{"compound": "cubic HgTi3", "space_group": "Pm-3m, #221", "method": "SCAN", "volume [Å³ per atom]": 17, "expt.": "volume = 18.07 Å³/atom (diffraction)"}
{"compound": "hexagonal MgScInC", "space_group": "P-6m2, #187", "method": "r²SCAN", "volume [Å³ per atom]": 19}
{"compound": "orthorhombic Ta3Nb5", "space_group": "Pmmm, #47", "method": "LDA", "volume [Å³ per atom]": 17}
{"compound": "trigonal ZrSSe", "space_group": "P3m1, #156", "system": "uniaxial strain ∥ [11-20]: -2.4%", "method": "optB88-vdW", "volume [Å³ per atom]": 24}
{"compound": "PbSn3Ge4", "space_group": "Amm2", "method": "LAK", "volume [Å³ per atom]": 32}
{"compound": "orthorhombic Ta2CSi", "space_group": "Pmmn, #59", "method": "PBE", "volume [Å³ per atom]": 14}
{"compound": "Cd3SeTe2", "space_group": "Imm2", "system": "-1.5% biaxial strain in the (010) plane", "method": "r²SCAN", "volume [Å³ per atom]": 33}
{"compound": "NaCl-type cadmium sulfide", "system": "rock-salt (B1) input geometry", "method": "PET-OMAD-S+D3(BJ) (machine-learned potential)", "volume [Å³ per atom]": 19, "expt.": "CdS (F-43m): volume = 24.81 Å³/atom (diffraction)"}
{"compound": "orthorhombic BaAg2ZrTe4", "space_group": "Cmm2, #35", "system": "uniaxial strain ∥ [100]: +1%", "method": "PBE", "volume [Å³ per atom]": 36}
{"compound": "orthorhombic TaNb7N8", "space_group": "Pmm2, #25", "system": "uniaxial strain ∥ [010]: +3%", "method": "CHGNet 0.3.0 (machine-learned potential)", "volume [Å³ per atom]": 11}
{"compound": "trigonal ScBP2", "space_group": "P-3m1, #164", "system": "7.5 GPa", "method": "r²SCAN", "volume [Å³ per atom]": 14}
{"compound": "ilmenite-type magnesium metastannate", "space_group": "R-3, #148", "system": "uniaxial strain ∥ [0001]: +1.5%", "method": "SevenNet-0 (machine-learned potential)", "volume [Å³ per atom]": 12}
{"compound": "Cs2AgSbI6", "space_group": "P4/mmm", "system": "-1.5% uniaxial strain along [110]", "method": "PBE+D3", "volume [Å³ per atom]": 45}
{"compound": "NbSnS4", "space_group": "P-6m2", "method": "r2SCAN+D3(BJ)", "volume [Å³ per atom]": 21}
{"compound": "tetragonal RuFe2Pd", "space_group": "P4/mmm, #123", "system": "8 GPa", "method": "MACE-MPA-0 (machine-learned potential)", "volume [Å³ per atom]": 13}
{"compound": "sillimanite (Al2SiO5)", "space_group": "Pnma", "system": "+0.8% biaxial strain in the (100) plane", "method": "PBEsol", "volume [Å³ per atom]": 11, "expt.": "unstrained Al2SiO5 (Pnma): volume = 10.37 Å³/atom (diffraction)"}
{"compound": "CuO", "space_group": "P63/mmc", "system": "at 0.5 GPa", "method": "LDA", "remark": "doubtful: it relaxed to a cell whose proportions differ from the given one's by over 8%", "volume [Å³ per atom]": 11, "expt.": "CuO (C2/c) at ambient pressure: volume = 10.13 Å³/atom (diffraction)"}
{"compound": "trigonal YLuO3", "space_group": "P3m1, #156", "system": "-1.5% (0001) biaxial strain", "method": "LAK", "volume [Å³ per atom]": 13}
{"compound": "rock-salt vanadium monoxide", "space_group": "Fm-3m, #225", "method": "LDA", "volume [Å³ per atom]": 9, "expt.": "volume = 8.57 Å³/atom (diffraction)"}
{"compound": "Cr2WMoS8", "space_group": "P3m1", "method": "PBE+D3(BJ)", "remark": "doubtful", "volume [Å³ per atom]": 16}
{"compound": "orthorhombic MnVP2", "space_group": "Pmn21, #31", "system": "uniaxial strain ∥ [100]: -1%", "method": "PET-MAD-S 1.6 (machine-learned potential)", "volume [Å³ per atom]": 12}
{"compound": "orthorhombic Ta2Nb4AsP5", "space_group": "Imm2, #44", "system": "+1.5% (001) biaxial strain", "method": "PET-OMAD-S (machine-learned potential)", "volume [Å³ per atom]": 16}
{"compound": "SnSiGe2", "space_group": "R3m", "system": "+3% biaxial strain in the (0001) plane", "method": "PBE", "volume [Å³ per atom]": 27}
{"compound": "rhombohedral LiAgBrI", "space_group": "R3m, #160", "method": "PBE+D3(BJ)", "volume [Å³ per atom]": 25}
{"compound": "monoclinic LaScTa2O8", "space_group": "Cm, #8", "system": "uniaxial strain ∥ [100]: +1%", "method": "PBEsol", "volume [Å³ per atom]": 13}
{"compound": "Mn5CdSe", "space_group": "P4/mmm", "method": "PET-OMat-S (machine-learned potential)", "volume [Å³ per atom]": 16}
{"compound": "trigonal Ti2ZrCN2", "space_group": "P3m1, #156", "system": "uniaxial strain ∥ [1-100]: -2%", "method": "PET-OMat-S (machine-learned potential)", "volume [Å³ per atom]": 11}
{"compound": "RuPtPd2Si4", "space_group": "Pm", "method": "PBE", "volume [Å³ per atom]": 15}
{"compound": "monoclinic GeSi5N8", "space_group": "Pm, #6", "system": "uniaxial strain ∥ [001]: +2.4%", "method": "MACE-MPA-0 (machine-learned potential)", "volume [Å³ per atom]": 11}
{"compound": "orthorhombic CoNiSi2", "space_group": "Pmm2, #25", "system": "uniaxial strain ∥ [001]: -0.5%", "method": "PBEsol", "volume [Å³ per atom]": 11}
{"compound": "tetragonal LiCuZr4Sb6", "space_group": "I-42m, #121", "system": "uniaxial strain ∥ [110]: -3%", "method": "vdW-DF-cx", "volume [Å³ per atom]": 22}
{"compound": "tetragonal EuNb2O6", "space_group": "P4/mmm, #123", "system": "uniaxial strain ∥ [001]: -2%", "method": "PBEsol", "volume [Å³ per atom]": 13}